First-principles data

Calculations on YMn3Ga9 (C2/m) (+3% uniaxial strain along [001]) with DFT-r2SCAN yield a calculated band gap of 0.0 eV.
With DFT-HSE06, we obtain for CsAgZnSe2 (Cmme) a calculated band gap of 2.7 eV.
With DFT-r2SCAN, we obtain for Cd3Sn2SSe4 (R3m) a calculated band gap of 0.4 eV.
Calculations on Zr3TiO8 (I-42m) with DFT-HSE06 yield a calculated band gap of 5.2 eV.
With DFT-HSE06, we obtain for Bi2S3 (P31c) (-1.6% biaxial strain in the (0001) plane) a calculated band gap of 1.7 eV. Experimentally, unstrained Bi2S3 (orthorhombic, Pnma) has a band gap of 1.3 eV.
Calculations on Ca2Ag2STeF2 (P4mm) with HSE12s yield a calculated band gap of 1.6 eV.
Calculations on CrMoAs2 (Pmc2_1) (at 4 GPa) with DFT-r2SCAN yield a calculated band gap of 0.0 eV.
Calculations on C2H4Sb4 (Cc) with DD-r2SCANH yield a calculated band gap of 1.8 eV.
With DFT-r2SCAN, we obtain for Sc4ZrN5 (I4/m) (-1% biaxial strain in the (100) plane) a calculated band gap of 0.0 eV.
Calculations on C10H4Bi2S2 (P2_1/c) with DFT (LDA) yield a calculated band gap of 0.0 eV.
With DFT-HSE06, we obtain for SrIrO3 (Imma) a calculated band gap of 0.0 eV. When SrIrO3 (Pnma) is measured, the band gap is 0 eV (a metal, no gap).
Calculations on Ta3Mn2Ag (P4/mmm) with DFT-HSE06 yield a calculated band gap of 0.0 eV.
Calculations on Mg5Zr4 (I4/mmm) (-2% biaxial strain in the (110) plane) with DFT-r2SCAN yield a calculated band gap of 0.0 eV.
With HSE06+D3(BJ), we obtain for AsF4 (P1) a calculated band gap of 6.5 eV.
With DFT-PBEsol, we obtain for wurtzite GaAs a calculated band gap of 0.4 eV. Measurements on GaAs (phase not stated) find a band gap of 1.42 eV (crystalline material).
Calculations on Ni2AgAl4 (R-3m) with DFT-HSE06 yield a calculated band gap of 0.0 eV.